{"formula": "Hf2Sn2PtS10", "sg": "P3m1, #156", "xc": "LDA", "harmonic mean of the directional hole effective masses [m0]": 1.627}
{"formula": "Hg2SSe", "sg": "P3m1, #156", "case": "+2.4% equibiaxial strain in (0001)", "xc": "PBE", "theoretical E_gap [eV]": 0.00}
{"formula": "Sc5InN6", "sg": "Cmmm, #65", "xc": "PBE", "length of lattice vector a [Å]": 4.551, "b lattice parameter [Å]": 13.67, "c-axis lattice parameter [Å]": 4.551, "density [g/cm3]": 4.968, "nearest-neighbor distance averaged over all atoms [Å]": 2.244, "shortest In nearest-neighbour distance [Å]": 2.275}
{"formula": "LiRuN", "sg": "P63mc", "case": "+1.6% biaxial strain in the (0001) plane", "xc": "TPSS", "cell volume per atom [Å^3/atom]": 12.9}
{"formula": "RuNi3Si4", "sg": "Pm, #6", "xc": "GFN1-xTB (tight binding)", "B0 [GPa]": 106}
{"formula": "RbNi2O3", "sg": "P-1, #2", "xc": "PBE+U", "cell volume per atom [Å^3/atom]": 16.7}
{"formula": "TiTaNbC3", "sg": "Pm, #6", "xc": "r2SCAN", "E_f [eV atom⁻¹]": -0.87}
{"formula": "MgPbAl4O8", "sg": "F-43m, #216", "xc": "PBEsol", "electron effective mass m* [m0]": 1.79}
{"formula": "CoPt", "sg": "Pm-3m, #221", "xc": "PBE", "average DOS within approximately ±0.2 eV of the Fermi level [states/eV per atom]": 1.605, "average vF [10⁵ m/s]": 2.464, "near-EF spin polarization [%]": -82.48, "largest atomic spin magnetic moment [μ_B]": 1.893, "expt.": "CoPt (CuAuI type, P4/mmm): ordered moment 1.6 μB (for Co, atomically ordered)"}
{"formula": "Fe2PtPd", "sg": "P4/mmm, #123", "case": "treated as non-magnetic", "xc": "PBE", "average DOS within approximately ±0.4 eV of the Fermi level [states/eV per atom]": 2.228, "E − EFM (reference started ferromagnetic) [meV per Fe atom]": 795.0}
{"formula": "Sn3As4", "sg": "P-43m, #215", "xc": "PBE", "electron effective mass m* [m0]": 0.09}
{"formula": "FeCo2NiB2", "sg": "Cm, #8", "case": "+2% equibiaxial strain in (010)", "xc": "WC", "near-EF spin polarization [%]": -46.79, "largest atomic spin magnetic moment [μ_B]": 1.957}
{"formula": "SnGe4Se5", "sg": "R3m, #160", "xc": "PET-OMat-S (machine-learned potential)", "E_f [eV atom⁻¹]": -0.26}
{"formula": "spinel CoNi2S4", "sg": "Fd-3m", "case": "at 4 GPa", "xc": "r2SCAN", "cell volume per atom [Å^3/atom]": 14.1}
{"formula": "Cs2TiBr3I3", "sg": "R3m, #160", "xc": "SevenNet-l3i5 (machine-learned potential)", "frequency of the lowest Γ-point optical mode (negative values denote imaginary frequencies) [cm^-1]": 19.32}
{"formula": "Cs", "sg": "Im-3m", "case": "+3% biaxial strain in the (111) plane, other dimensions held", "xc": "r2SCAN", "average DOS within approximately ±0.2 eV of the Fermi level [states/eV per atom]": 1.163, "average vF [10⁵ m/s]": 6.037}
{"formula": "cubic LaAlO3", "xc": "PBE", "E_f [eV atom⁻¹]": -3.31, "expt.": "LaAlO3 (perovskite, R-3c): formation enthalpy -1801.6 kJ/mol (298 K)"}
{"formula": "ZrPbS", "sg": "P4/nmm, #129", "case": "P = 1 GPa", "xc": "optB88-vdW", "remark": "doubtful", "density of states at the Fermi level [states/eV per atom]": 0.367}
{"formula": "β-brass (CuZn)", "sg": "Pm-3m, #221", "xc": "PBEsol", "theoretical E_gap [eV]": 0.00, "expt.": "band gap 0 eV (metallic, no gap)"}
{"formula": "Sr2Ca2Bi2O", "sg": "Imm2", "xc": "SevenNet-0 (machine-learned potential)", "B0 [GPa]": 28}
{"formula": "KFeCl4", "sg": "P21/c", "case": "spins ferromagnetic", "xc": "PBE0", "largest atomic spin magnetic moment [μ_B]": 3.913}
{"formula": "alpha-cristobalite-like CO2", "xc": "PBEsol", "frequency of the lowest Γ-point optical mode (negative values denote imaginary frequencies) [cm^-1]": 159.2, "mean electronic dielectric constant ε∞": 3.309}
{"formula": "TiMoN2", "sg": "P-3m1, #164", "case": "with the lattice vectors of ZrMoN2", "xc": "PBE", "remark": "doubtful", "average DOS within approximately ±0.2 eV of the Fermi level [states/eV per atom]": 0.340}
{"formula": "Sn5C4Ge", "sg": "R3m, #160", "xc": "LDA", "E_f [eV atom⁻¹]": 0.84}
{"formula": "TiW2", "sg": "Fmmm, #69", "xc": "r2SCAN", "cell volume per atom [Å^3/atom]": 16.0}
{"formula": "InGa6AlN8", "sg": "P-42m, #111", "case": "+2.4% equibiaxial strain in (001)", "xc": "PBEsol", "cell volume per atom [Å^3/atom]": 12.3}
{"formula": "CoNiSbI", "sg": "P3m1, #156", "xc": "LDA", "cell volume per atom [Å^3/atom]": 21.3}
{"formula": "Li4Fe4As3Bi", "sg": "P4mm, #99", "case": "treated as non-magnetic", "xc": "PBE", "theoretical E_gap [eV]": 0.00}
{"formula": "InTe", "case": "sheet", "xc": "HSE06@PBE", "conduction band minimum below the vacuum level [eV]": 3.79}
{"formula": "AlP", "sg": "P63/mmc, #194", "case": "at 2 GPa, starting from the P63/mmc structure", "xc": "LDA", "cell volume per atom [Å^3/atom]": 21.1}
{"formula": "CdZnSe2", "sg": "P3m1, #156", "case": "P = 2 GPa", "xc": "PBE0@PBE", "theoretical E_gap [eV]": 2.44, "expt.": "CdZnSe2 (alloy, F-43m) at ambient pressure: band gap 2.1 eV (experimental value quoted from Adachi's 2009 compilation)"}
{"formula": "VWCN", "sg": "R3m, #160", "xc": "LAK", "theoretical E_gap [eV]": 0.00}